GGA-PBE gives CsLuS2O8 (space group C2/m) (remark: without LO-TO splitting) a highest zone-center phonon frequency of 1210 cm-1.

PET-OMAD-S (machine-learned potential) gives monoclinic ordered Na0.5Li0.5C (space group C2, no. 5) (remark: without LO-TO splitting) a highest zone-center phonon frequency of 1874 cm-1.

MACE-MPA-0 (machine-learned potential) gives InAlO3 (space group I4/mcm) (remark: without LO-TO splitting) a highest zone-center phonon frequency of 818 cm-1.

GGA-PBE predicts that B2 NiAl (space group Pm-3m) (remark: without LO-TO splitting) has a highest zone-center phonon frequency of 291 cm-1.

PET-OMAD-S (machine-learned potential) gives rhombohedral Lu4C2TeSe (space group R3m, no. 160) (remark: without LO-TO splitting) a highest zone-center phonon frequency of 566 cm-1.

PET-OMat-S (machine-learned potential) gives K5Sr2Bi3 (space group I4/mmm) (remark: without LO-TO splitting) a highest zone-center phonon frequency of 121 cm-1.

GGA-PBE predicts that cubic ordered Ga0.25Al0.75N (space group P-43m, no. 215) (-2% biaxial strain parallel to (001)) (remark: without LO-TO splitting) has a highest zone-center phonon frequency of 715 cm-1.

PET-OMat-S (machine-learned potential) gives monoclinic ordered Sn0.1Ge0.8Si0.1 (space group Cm, no. 8) (remark: without LO-TO splitting) a highest zone-center phonon frequency of 361 cm-1.

MACE-MPA-0 (machine-learned potential) gives L12 Pt3Ti (under biaxial strain of +2.4% in the (001) plane, other dimensions fixed) (remark: without LO-TO splitting) a highest zone-center phonon frequency of 159 cm-1.

GGA-PBEsol predicts that rhombohedral ordered GeS0.5Se0.5 (space group R-3m, no. 166) (remark: without LO-TO splitting) has a highest zone-center phonon frequency of 198 cm-1.

GGA-PBEsol predicts that monoclinic Ga2Cu3ScO6 (space group C2/m, no. 12) (remark: without LO-TO splitting) has a highest zone-center phonon frequency of 697 cm-1.

WC gives cubic In2PdLi (space group Fm-3m, no. 225) (remark: without LO-TO splitting) a highest zone-center phonon frequency of 331 cm-1.

GGA-PBE predicts that LuSc2N3 (space group Immm) (remark: without LO-TO splitting) has a highest zone-center phonon frequency of 544 cm-1.

PET-OMat-S (machine-learned potential) gives trigonal Mg2HgSTe2 (space group P3m1, no. 156) (remark: without LO-TO splitting) a highest zone-center phonon frequency of 332 cm-1.

PET-OMat-S (machine-learned potential) predicts that ZrWC2 (space group P-6m2) (-2% biaxial strain in the (0001) plane) (remark: without LO-TO splitting) has a highest zone-center phonon frequency of 739 cm-1.

GGA-PBEsol gives MnSe (space group P63/mmc) (+1.5% biaxial strain in the (10-10) plane) (remark: without LO-TO splitting) a highest zone-center phonon frequency of 194 cm-1.

GGA-PBE gives trigonal Sn3GeSi2 (space group P3m1, no. 156) (remark: without LO-TO splitting) a highest zone-center phonon frequency of 359 cm-1.

rev-vdW-DF2 gives PdHf2 (space group Fm-3m) (remark: without LO-TO splitting) a highest zone-center phonon frequency of 150 cm-1.

PET-MAD-S 1.6+D3(BJ) (machine-learned potential) gives trigonal Sn2TiS4Se2 (space group P-3m1, no. 164) (remark: without LO-TO splitting) a highest zone-center phonon frequency of 352 cm-1.

PET-OMat-S (machine-learned potential) gives hexagonal HfCs2PCl (space group P-6m2, no. 187) (remark: without LO-TO splitting) a highest zone-center phonon frequency of 292 cm-1.

GGA-PBEsol gives trigonal ordered In0.5Al0.5Sb (space group P3m1, no. 156) (+0.5% biaxial strain parallel to (0001)) (remark: without LO-TO splitting) a highest zone-center phonon frequency of 303 cm-1.

r²SCAN gives trigonal MoSiC2 (space group P3m1, no. 156) (under biaxial strain of +3% in the (10-10) plane, other dimensions fixed) (remark: without LO-TO splitting) a highest zone-center phonon frequency of 738 cm-1.

MACE-MPA-0 (machine-learned potential) gives BaSrZr2O6 (space group Fm-3m) (remark: without LO-TO splitting) a highest zone-center phonon frequency of 780 cm-1.

r²SCAN predicts that an atomically thin sheet of PdTe2 (under an in-plane biaxial strain of +2%) (remark: without LO-TO splitting) has a highest zone-center phonon frequency of 210 cm-1.

Measurements on unstrained ZnTe (zinc blende, F-43m) find a highest zone-centre phonon of 177 cm⁻¹ (single crystal, 300 K, off-resonance Raman). bond-order (force field) gives wurtzite ZnTe (space group P63mc, no. 186) (-1% strain applied along the [0001] axis) (remark: without LO-TO splitting) a highest zone-center phonon frequency of 243 cm-1.

SevenNet-0 (machine-learned potential) predicts that tetragonal PbInLa (space group I41md, no. 109) (remark: without LO-TO splitting) has a highest zone-center phonon frequency of 142 cm-1.

LDA predicts that CdZnTe2 (space group R3m) (remark: without LO-TO splitting) has a highest zone-center phonon frequency of 195 cm-1.

GGA-PBE gives an atomically thin sheet of WS2 (under an in-plane biaxial strain of -0.8%) (remark: without LO-TO splitting) a highest zone-center phonon frequency of 431 cm-1.

PBE+D3(BJ) predicts that trigonal GaIn3Se3S (space group P3m1, no. 156) (+0.8% biaxial strain parallel to (0001)) (remark: without LO-TO splitting) has a highest zone-center phonon frequency of 272 cm-1.

GGA-PBE predicts that SnSi3Ge4 (space group P-43m) (remark: without LO-TO splitting) has a highest zone-center phonon frequency of 373 cm-1.

PBE+D3(BJ) predicts that monoclinic ZrHfS2Se2 (space group Pm, no. 6) (+0.8% strain applied along the [010] axis) (remark: without LO-TO splitting) has a highest zone-center phonon frequency of 304 cm-1.

MACE-MPA-0+D3(BJ) (machine-learned potential) gives orthorhombic TaSbO5 (space group Amm2, no. 38) (remark: without LO-TO splitting) a highest zone-center phonon frequency of 874 cm-1.